DFT results

[AM05] tetragonal ordered Ba0.5Sr0.5HfO3 (P4/mmm, #123), uniaxial strain ∥ [001]: -1%: electron effective mass = 0.46 m_e
[GGA-PBEsol] tetragonal iridium oxide (P42/mnm, #136), under biaxial strain of -0.75% in the (001) plane: volume = 10.5 Å³/atom [lab value: unstrained IrO2 (P42/mnm): volume 10.68 Å³/atom (diffraction)]
[r²SCAN] hexagonal BaInBO3F2 (P-62c, #190): volume = 13.3 Å³/atom
[GGA-PBE] MoAlN2 (P3m1) (remark: without LO-TO splitting): highest zone-center phonon = 722 cm-1
[GGA-PBE] Ni2AgCu (Fm-3m): magnetic moment = 0.10 μB/atom
[GGA-PBE] K3Mo2Cl9 (P63/mmc), +3.6% biaxial strain in the (0001) plane: strain normal to the (0001) plane = -1.300 %
[MACE-MPA-0+D3(BJ) (machine-learned potential)] WMoS4 (Pm), +0.75% biaxial strain in the (001) plane: volume = 17.9 Å³/atom
[SCAN] orthorhombic Cs2MnTe2 (Ibam, #72), uniaxial [010] strain of -4.5%, laterally clamped: largest spin moment on one atom = 4.388 μB
[r²SCAN] trigonal BeZnSe2 (P3m1, #156), +1.5% shear, axes [0001] and [11-20]: energy relative to the unstrained cell = 0.472 meV/atom, shear stress = 0.499 GPa
[DFT-LDA] tetragonal YPt2CdP (P4/nmm, #129): calculated band gap = 0.00 eV
[GGA-PBEsol] rock-salt indium nitride: shear modulus (Hill average) = 104.7 GPa, Young's modulus (Hill average) = 263.0 GPa, energy relative to the wurtzite structure = 167.4 meV/atom, Poisson's ratio (Hill average) = 0.256, longitudinal speed of sound in a polycrystal = 6.105 km/s, transverse speed of sound in a polycrystal = 3.497 km/s
[GGA-PBE] Pd2Au3In2Ge3 (P2/m), on the lattice of Pd2Au3In2Sn3: density of states within about 0.2 eV of the Fermi level = 0.367 states/eV per atom
[GGA-PBE] monoclinic La4CuGaO8 (C2/m, #12): calculated smallest direct gap = 0.526 eV
[r²SCAN] YAu2Cd (Fm-3m): volume = 20.8 Å³/atom
[GGA-PBE] Rb2MoO4 (C2/m), +1.5% uniaxial strain along [100]: calculated band gap = 4.37 eV
[GGA-PBEsol] cubic W6PtAl (Pm-3, #200): volume = 15.4 Å³/atom
[r²SCAN] Li3As2SbO6 (C2/m): electron effective mass = 0.43 m_e
[GFN1-xTB (tight binding)] orthorhombic ordered W0.75Mo0.25S2 (Imm2, #44), under biaxial strain of -1.6% in the (010) plane: calculated smallest direct gap = 1.789 eV [lab value: W0.75Mo0.25S2 (alloy, P63/mmc): band gap 2.27 eV (1 layer, 300 K, scanning tunnelling spectroscopy)]
[r²SCAN] Mg2MnP2O8 (P21/c): magnetic moment = 0.00 μB/atom
[rigid-ion Morse (force field)] orthorhombic ordered Ba0.5Sr0.5ZrO3 (Pmm2, #25) (remark: doubtful): lowest optical phonon at the zone centre (negative if imaginary) = 75.79 cm⁻¹
[HSE] BiSb3Se6, 2D form: calculated band gap = 1.04 eV
[AM05] tetragonal GaBP2 (P-4m2, #115): elastic Debye temperature = 621.6 K
[GGA-PBEsol] orthorhombic cadmium germanium arsenide (Aem2, #39), under biaxial strain of +1.6% in the (100) plane: energy relative to the unstrained cell = 4.248 meV/atom, mean in-plane stress, positive in tension = 1.728 GPa
[PET-OMAD-S (machine-learned potential)] orthorhombic Sc5InN6 (Cmmm, #65), under biaxial strain of -0.75% in the (100) plane: energy relative to the unstrained cell = 1.762 meV/atom, mean in-plane stress, positive in tension = -3.330 GPa